DFT results

When AlV₂Ti₂C₃ in #156 is calculated with r2SCAN meta-GGA, the modulus of elasticity in shear is 160 GPa and the Young's modulus is 381 GPa. We ran r2SCAN meta-GGA on Fe₂CoSiN₄ in #121 and found that its density ρ is 5.02 g cm⁻³, its energy above the lowest-energy combination of other phases is 58 meV atom⁻¹ and its atomisation energy per atom is 5.14 eV per atom. We ran r2SCAN+U on PdCo₂F₆ in #136 and found that its formation energy from the elements is -2.04 eV per atom. When IrCoLaSi₂ in #119 is calculated with DFT (PBE), the magnetic moment per atom is 0.00 Bohr magnetons per atom. We ran r2SCAN+rVV10 on (P3N3Br6)(Br2) in Cm and found that its volume is 28.1 Å^3/atom. When CuNbTi₂ in #131 is calculated with r2SCAN+rVV10, the density ρ is 6.70 g cm⁻³, the energy above the lowest-energy combination of other phases is 55 meV atom⁻¹, the atomisation energy per atom is 5.21 eV per atom and the density of states at the Fermi level is 0.68 per eV per atom. When SnVRh₂ in #139 is calculated with r2SCAN meta-GGA, the modulus of elasticity in shear is 82.7 GPa and the Young's modulus is 217 GPa. When BePt(CN)2 in R3m (compare: mixture) is calculated with PBE against the same mixture, the energy above the competing phase assemblage with the Perdew-Burke-Ernzerhof functional is 337 meV atom⁻¹. We ran r2SCAN+rVV10 on CsMnO₄H₄ in #2 and found that its theoretical minimum direct band gap is 2.24 eV. When CoLiGeO₄ in #74 (spin-unpolarized) is calculated with r2SCAN+U, the formation energy from the elements is -1.84 eV per atom. When CoNiTe₂ in #164 is calculated with r2SCAN meta-GGA, the max. atomic moment is 1.43 μB, the μ_0M_s is 0.00 T and the abs(P(EF)) is 0.0 %. When Os₂LiRbO₆ in #194 is calculated with r2SCAN meta-GGA, the formation energy from the elements is -1.44 eV per atom. We ran DFT (PBEsol) on palladium triphosphide in #204 (compare: mixture) and found that its V0 (PBEsol) is 16.67 Å^3/atom and its E_f (PBEsol) is -0.354 eV per atom. In the lab, TlPdSm (P-62m) shows a volume of 22.42 Å³/atom (diffraction). We ran r2SCAN meta-GGA on TlPdSm in #189 and found that its volume is 22.9 Å^3/atom. When Al₃SbO₆ in #147 is calculated with r2SCAN+rVV10, the theoretical minimum direct band gap is 4.04 eV. We ran r2SCAN meta-GGA on In₂BiCsO₆ in #176 and found that its density ρ is 5.52 g cm⁻³, its energy above the lowest-energy combination of other phases is 17 meV atom⁻¹ and its atomisation energy per atom is 4.01 eV per atom.